hexagonal hafnium diboride | r2SCAN | density of electronic states g(E) within roughly 0.2 eV on either side of the Fermi level: 0.097 states/eV per atom | orientationally averaged unscreened plasma frequency: 4.810 eV | in-plane Drude plasma frequency: 4.891 eV | c-axis Drude plasma frequency: 4.642 eV | (ρλ)_avg over directions: 22.00 10⁻¹⁶ Ω m² | resistivity–mean free path product in the basal plane: 21.20 10⁻¹⁶ Ω m²
lanthanum monoiodide (P6$_{3}$/mmc) | LDA | atomic volume: 30.6 Å3/atom [experiment: volume = 32.46 Å³/atom (diffraction)]
TiAlN$_{2}$ (P4/mmm) | LDA (remark: without LO-TO splitting) | highest optical phonon frequency at Γ: 616 cm^-1
B2 CoGa | r2SCAN | electrical resistivity at 300 K: 6.6 μΩ cm
zinc-blende CdTe (F-43m), at 6 GPa | PBEsol (remark: without LO-TO splitting) | highest optical phonon frequency at Γ: 172 cm^-1 [experiment: CdTe (F-43m) at ambient pressure: highest zone-centre phonon = 141 cm⁻¹ (Raman scattering)]
CsCl-type LaZn | r2SCAN | density of electronic states g(E) within roughly 0.2 eV on either side of the Fermi level: 1.004 states/eV per atom | mean Fermi speed: 4.145 10⁵ m/s | orientationally averaged unscreened plasma frequency: 4.733 eV | (ρλ)_avg over directions: 12.20 10⁻¹⁶ Ω m²
Sc$_{3}$BTl (Pm$\bar{3}$m) | optB88-vdW | density of electronic states g(E) within roughly 0.2 eV on either side of the Fermi level: 1.026 states/eV per atom
alpha-magnesium | r2SCAN | resistivity–mean free path product in the basal plane: 11.10 10⁻¹⁶ Ω m² | ρ$_{0λ}$ along c: 10.05 10⁻¹⁶ Ω m²
NiCu$_{2}$Al$_{3}$ (P4/mmm) | PET-OMAD-S (machine-learned potential) | Hill shear modulus: 34.51 GPa | Young's modulus E in the Hill approximation: 95.20 GPa | elastic tensor component C$_{11}$: 140.2 GPa | elastic tensor component C$_{12}$: 128.4 GPa | elastic tensor component C$_{13}$: 125.5 GPa | elastic tensor component C$_{33}$: 142.2 GPa
HfF2 (I4/mmm) | PBEsol | lowest optical-branch frequency at the BZ center (negative for an imaginary mode): 136.3 cm^-1
RuCuAl (F-43m) | LDA (remark: without LO-TO splitting) | highest optical phonon frequency at Γ: 294 cm^-1
A15 Mo$_{3}$Os | r2SCAN | density of electronic states g(E) within roughly 0.2 eV on either side of the Fermi level: 0.966 states/eV per atom
TiCoAs (F$\bar{4}$3m), on the lattice of TiCoSb | PBEsol | net magnetization: 0.00 Bohr magnetons per atom
Ir$_{3}$Sn$_{2}$S$_{2}$ (R$\bar{3}$m) | SevenNet-l3i5 (machine-learned potential) | bulk modulus K: 108 GPa
NiCuAl (P3m1) | PBEsol | lowest optical-branch frequency at the BZ center (negative for an imaginary mode): 111.9 cm^-1 | phonon-limited in-plane resistivity ρ$_{ab}$ at room temperature: 8.907 μΩ cm | ρ$_{c}$ (phonon-limited, 300 K): 6.298 μΩ cm | λ$_{e}$-ph: 0.219 | electron mean free path (EMFP) at room temperature: 11.75 nm
AgAl$_{3}$ (P$\bar{3}$m1) | PBE | calculated E$_{gap}$: 0.00 eV
zinc-blende cadmium sulfide, +2.4% uniaxial strain along [111] | Stillinger-Weber (force field) | atomic volume: 25.2 Å3/atom [experiment: unstrained CdS (F-43m): volume = 24.81 Å³/atom (diffraction)]
Mo$_{2}$SbP (P$\bar{6}$m2) | PBE | atomic volume: 17.0 Å3/atom
Cd$_{2}$TeS (Cm) | PBEsol | speed of sound (longitudinal, polycrystalline): 3.522 km/s | S-wave velocity of the polycrystalline material: 1.619 km/s | Debye characteristic temperature from elastic data: 176.4 K
TiAl$_{2}$ (I4/mmm) | r2SCAN | resistivity–mean free path product in the basal plane: 12.38 10⁻¹⁶ Ω m² | ρ$_{0λ}$ along c: 14.96 10⁻¹⁶ Ω m²
2H-SnS2 (P-3m1), -2.25% uniaxial strain along [1-100] | LDA+SOC | calculated minimum vertical band gap: 1.700 eV [experiment: unstrained SnS2 (P-3m1): smallest direct gap = 2.88 eV (optical measurement)]
Mg2SiO4 (Fd-3m), -1.6% biaxial strain in the (001) plane | rigid-ion Morse (force field) | strain-induced change in total energy: 5.242 meV atom⁻¹ | average in-plane stress (σ$_{xx}$ + σ$_{yy}$)/2 (tensile > 0): -5.605 GPa
HfSiC$_{2}$ (P3m1), at 6 GPa | PBEsol | volumetric change: -3.215 %
tetragonal PbTiO3 (P4mm) | vdW-DF2 | m$_{h}$* (harmonic average over directions): 0.509 mₑ